DFT results

Q: What does DFT-PBEsol give for K2MoCl6 (space group Fm-3m, cubic) (+1.5% biaxial strain in the (111) plane)?
A: The calculated band gap is 0.0 eV.

Q: What does DFT-PBE give for Rb2PtS2 (space group Immm) (-1.2% uniaxial strain along [100])?
A: The volume is 27 Å³/atom.
In the lab, unstrained Rb2PtS2 (Immm) shows a volume of 26.33 Å³/atom (diffraction).

Q: What does DFT (LDA) give for a sheet of Ge2SSe?
A: The ionization energy is 4.5 eV.

Task: estimate the PBE+U result for AgCuMnF6 (space group P42nm).
Answer: largest spin moment on one atom 4.370 μB

Task: estimate the DFT-PBE result for CoF3 (space group R-3c) (+3.6% shear strain between [11-20] and [0001]).
Answer: net magnetic moment 0.5 μB/atom

Task: estimate the rigid-ion Morse (force field) result for SrGeO3 (space group R32, rhombohedral) (at 15 GPa).
Answer: lowest optical phonon at the zone centre (negative if imaginary) 62.22 cm⁻¹

Q: What does DFT-PBEsol give for Sn2GeSiO8 (space group Cmmm, orthorhombic) (-3% uniaxial strain along [010], other dimensions held)?
A: The hole mass (harmonic mean over directions) is 1.296 m_e, the energy relative to the unstrained cell is 15.44 meV/atom and the uniaxial stress, positive in tension is -16.06 GPa.

Q: What does PET-OMat-S+D3(BJ) (machine-learned potential) give for CaH2 (space group Fm-3m) (remark: without LO-TO splitting)?
A: The highest zone-center phonon frequency is 987 cm-1.

Q: What does DFT-HSE06 give for Pb4SnSe3Te2 (space group Cm, monoclinic)?
A: The calculated band gap is 0.8 eV.

Task: estimate the DFT-PBE result for Li7Sn2 (space group Cmmm, orthorhombic).
Answer: bulk modulus 28 GPa

Q: What does DFT-PBE give for AlIn3Sb2Bi2 (space group Fmm2, orthorhombic) (+1% uniaxial strain along [010])?
A: The calculated band gap is 0.0 eV.

Q: What does PBE+D3(BJ) give for FePSe3 (space group R-3, rhombohedral) (at 3 GPa) (remark: doubtful)?
A: The density of states within about 0.2 eV of the Fermi level is 0.507 states/eV per atom.

Q: What does DFT-PBEsol give for AuPb4 (space group Ccce, orthorhombic) (+4.5% shear strain between [100] and [001]) (remark: doubtful)?
A: The energy relative to the unstrained cell is 2.242 meV/atom.

Task: estimate the DFT-PBE result for AlTaO4 (space group Cmmm, orthorhombic) (+1.8% shear strain between [100] and [001]).
Answer: energy relative to the unstrained cell 1.118 meV/atom and shear stress 1.877 GPa

Q: What does MACE-MPA-0 (machine-learned potential) give for InGa4AlN6 (space group P3m1, trigonal)?
A: The bulk modulus is 153 GPa.

Task: estimate the PBE+D3(BJ) result for WMoN2Br2 (space group P-6m2, hexagonal) (at 5 GPa).
Answer: change in volume -4.210 %